First-principles data

| compound | symmetry | system | method | remark | result | experiment |
|---|---|---|---|---|---|---|
| orthorhombic CuSiSO2 | #26 | pressure: 4 GPa | MS-B86bl | doubtful | net magnetization 0.08 μB/atom | - |
| rhombohedral Cs2Ge2O3 | #166 | - | LDA | doubtful | average high-frequency dielectric constant 4.952; mean long-wavelength refractive index 2.225 | - |
| tetragonal SrMgAu2 | #123 | - | r²SCAN+SOC | - | E_f -0.65 eV atom⁻¹ | - |
| tetragonal Na2LiOCl | #123 | - | GGA-PBEsol | - | lowest zone-centre optic mode frequency (negative when imaginary) 96.89 cm-1; average high-frequency dielectric constant 2.918; mean long-wavelength refractive index 1.708; linear birefringence (e-ray index minus o-ray index) -0.033 | - |
| rhombohedral Ga2Al2BSb5 | #160 | - | GGA-PBEsol | without LO-TO splitting | maximum zone-center phonon frequency (no LO-TO splitting) 547 cm-1 | - |
| MoNi4 | R-3m | - | AM05 | doubtful: it includes the strain energy of another functional's geometry | E_f 0.13 eV atom⁻¹ | - |
| tetragonal CrMn2Ni | #123 | uniaxial [100] strain of +1.5%, laterally clamped | MEAM (force field) | without LO-TO splitting | maximum zone-center phonon frequency (no LO-TO splitting) 285 cm-1 | - |
| tetragonal B2NP | #122 | uniaxial strain ε = -1% along [100] | WC | - | calculated band-gap energy 2.19 eV | - |
| α-SeO2 | - | -3% biaxial strain parallel to (001) | LDA | - | lowest zone-centre optic mode frequency (negative when imaginary) -74.67 cm-1 | - |
| Pb2GaNbO6 | P4/mmm | - | HSE06 | - | calculated smallest direct gap 2.203 eV | - |
| WSnS2Te2 | C2 | - | GGA-PBEsol | - | average electron effective mass 0.75 m₀ | - |
| MgRuAl | Pmmm | - | GGA-PBEsol | - | net magnetization 0.06 μB/atom | - |
| NaBiSe2 | R-3m | on the lattice of NaErSe2 | HSE12s | - | calculated smallest direct gap 1.858 eV | - |
| chalcopyrite CuGaSe2 | - | - | GGA-PBEsol | - | volume per atom 21.5 Å³/atom | volume 21.76 Å³/atom (293 K, diffraction) |
| hexagonal SrHgSi | #194 | uniaxial strain ε = +2.4% along [0001] | LDA | doubtful: the k-mesh, or the interpolation on it, may be too coarse; without LO-TO splitting | maximum zone-center phonon frequency (no LO-TO splitting) 277 cm-1 | - |
| Fe3CoNi2Ge2 | Fmmm | - | GGA-PBEsol | - | volume per atom 11.2 Å³/atom | - |
| monoclinic Sr2Sc2O5 | #12 | - | HSE06 | - | calculated smallest direct gap 5.122 eV | - |
| Sr2ScSbO6 | R-3 | - | r²SCAN+D3(BJ)-ATM | - | lowest zone-centre optic mode frequency (negative when imaginary) 15.23 cm-1; average high-frequency dielectric constant 3.891; mean long-wavelength refractive index 1.973; linear birefringence (e-ray index minus o-ray index) -0.017 | - |
| Be3HgS4 | P-43m | - | PET-OMAD-S (machine-learned potential) | - | volume per atom 16.6 Å³/atom | - |
| monoclinic LiScI4 | #10 | - | optB88-vdW | without LO-TO splitting | maximum zone-center phonon frequency (no LO-TO splitting) 276 cm-1 | - |
| trigonal BaCaAg2As2 | #164 | - | BEEF-vdW | - | volume per atom 26.0 Å³/atom | - |
| orthorhombic Pt3In | #65 | - | HSEsol+SOC | - | DOS within ~0.2 eV of E_F 0.317 states/eV per atom; ⟨v_F⟩ 5.774 10⁵ m/s | - |
| tetragonal LaPtAu2 | #139 | - | HSE06 | without LO-TO splitting | maximum zone-center phonon frequency (no LO-TO splitting) 147 cm-1 | - |
| cubic perovskite CsHgF3 | #221 | -3.6% (111) biaxial strain, out-of-plane dimension fixed | LDA | - | average electron effective mass 0.33 m₀ | - |
| cubic Hg7Sn | #225 | - | LDA | without LO-TO splitting | maximum zone-center phonon frequency (no LO-TO splitting) 105 cm-1 | - |
| TiCoAl | I4mm | -0.5% uniaxial strain along [001] | EAM (force field) | doubtful: it relaxed to a cell whose proportions differ from the given one's by over 8% | volume per atom 15.0 Å³/atom | - |
| Sr2CdBiSb | Cmc21 | - | HSE06 | - | lowest zone-centre optic mode frequency (negative when imaginary) 43.85 cm-1 | - |
| In2GaP3 | R3 | - | WC | - | calculated band-gap energy 0.61 eV | - |
| trigonal ordered Zn0.5Hg0.5Te | #156 | - | r²SCAN | - | volume per atom 31.9 Å³/atom | - |
| rhombohedral BaAuGe2 | #166 | - | GGA-PBEsol | - | room-temperature resistivity 26.7 μΩ cm | - |
| orthorhombic Al4S4TeSe | #44 | - | revM06 | - | calculated band-gap energy 5.10 eV | - |
| GaAl3P3N | Amm2 | - | MACE-MPA-0 (machine-learned potential) | - | volume per atom 18.1 Å³/atom | - |